{"formula": "BiInSb₂Te₆", "sg": "Cm, No. 8", "xc": "rVV10", "shear modulus (Hill average) [GPa]": 14.78, "Young's modulus (Hill average) [GPa]": 38.68, "Poisson's ratio (Hill average)": 0.309}
{"formula": "CdLu₂SiO₆", "sg": "R3̄, No. 148", "xc": "EV93", "electron effective mass [m_e]": 0.41}
{"formula": "BaMg₂O₃", "sg": "Immm, No. 71", "case": "at a pressure of 4 GPa", "xc": "r2SCAN", "remark": "without LO-TO splitting", "highest zone-center phonon [cm-1]": 554}
{"formula": "Ga₂Al₄P₃As₃", "sg": "Pmm2, No. 25", "xc": "LDA", "remark": "doubtful", "electron effective mass [m_e]": 0.33}
{"formula": "WAlB₄", "sg": "P6/mmm, No. 191", "xc": "rVV10", "calculated band gap [eV]": 0.00}
{"formula": "ScZn₅", "sg": "F4̄3m, No. 216", "xc": "HISS", "density of states within about 0.2 eV of the Fermi level [states/eV per atom]": 0.321, "elastic constant C11 [GPa]": 76.78, "elastic constant C12 [GPa]": 83.96, "elastic constant C44 [GPa]": 51.81}
{"formula": "TaNbAsP", "sg": "Pc, No. 7", "case": "+0.5% (010) biaxial strain", "xc": "SevenNet-l3i5 (machine-learned potential)", "lowest optical phonon at the zone centre (negative if imaginary) [cm⁻¹]": 94.29}
{"formula": "Cd₂MgZn₃S₆", "sg": "P1, No. 1", "xc": "HSE06", "remark": "doubtful: it includes the strain energy of another functional's geometry", "energy of mixing from CdZn2S3 and CdMg2S3 in the Cc structure [meV/atom]": 3.245}
{"formula": "HfRhPtSi", "sg": "I4̄m2, No. 119", "xc": "PET-OMat-S (machine-learned potential)", "formation energy [eV/atom]": -0.82}
{"formula": "In₄SeS₃", "sg": "Cm, No. 8", "case": "-1% (100) biaxial strain", "xc": "rVV10", "remark": "without LO-TO splitting", "highest zone-center phonon [cm-1]": 289}
{"formula": "ZrPtNi₄", "sg": "F4̄3m, No. 216", "case": "at a pressure of 5 GPa", "xc": "HSE03", "density of states within about 0.2 eV of the Fermi level [states/eV per atom]": 0.618}
{"formula": "KAuO₂", "sg": "Cmcm, No. 63", "xc": "optPBE-vdW", "calculated smallest direct gap [eV]": 1.741}
{"formula": "HfPdNiAl", "sg": "F4̄3m, No. 216", "xc": "SevenNet-l3i5 (machine-learned potential)", "remark": "without LO-TO splitting", "highest zone-center phonon [cm-1]": 243}
{"formula": "LaCuAlSi2", "sg": "I4mm", "xc": "rVV10", "formation energy [eV/atom]": -0.39}
{"formula": "InGa₃Sb₃As", "sg": "Pmm2, No. 25", "case": "+1.5% strain applied along the [100] axis", "xc": "r2SCAN", "energy relative to the unstrained cell [meV/atom]": 1.607, "uniaxial stress, positive in tension [GPa]": 1.125}
{"formula": "MgPt₂Al", "sg": "I4/mmm, No. 139", "xc": "r2SCAN", "volume [Å³/atom]": 14.8}
{"formula": "Sn₂Ge₃S₂Te₃", "sg": "Cm, No. 8", "xc": "PBEsol", "remark": "doubtful", "electron effective mass [m_e]": 0.13}
{"formula": "β-TeO₃", "case": "-1.6% strain applied along the [0001] axis", "xc": "GW (G₀W₀@HSE06)", "calculated smallest direct gap [eV]": 4.061}
{"formula": "La₄Se₃O₄", "sg": "Amm2, No. 38", "case": "-0.8% (010) biaxial strain", "xc": "PET-MAD-S 1.6 (machine-learned potential)", "volume [Å³/atom]": 20.7, "experiment": "unstrained La4Se3O4 (Amm2): volume = 21.02 Å³/atom (298 K, diffraction)"}
{"formula": "chalcopyrite GaAlP₂", "xc": "PBEsol", "formation energy [eV/atom]": -0.49}
{"formula": "BaCaScNbO₆", "sg": "F4̄3m, No. 216", "xc": "PBEsol", "highest zone-centre vibration of the computed cell [cm⁻¹]": 836.6}
{"formula": "Mg₂Y₃In", "sg": "P3̄m1, No. 164", "xc": "HSE06", "density of states within about 0.2 eV of the Fermi level [states/eV per atom]": 0.639}
{"formula": "Er₂BiTe", "sg": "R3̄m, No. 166", "xc": "PBEsol+SOC", "density of states within about 0.2 eV of the Fermi level [states/eV per atom]": 3.825, "largest spin moment on one atom [μB]": 2.286, "largest orbital moment on one atom, in size [μB]": 3.629}
{"formula": "epsilon-Ag₃Sn", "sg": "Pmmn, No. 59", "case": "+1.5% strain applied along the [010] axis", "xc": "HSE06", "lowest optical phonon at the zone centre (negative if imaginary) [cm⁻¹]": 62.94}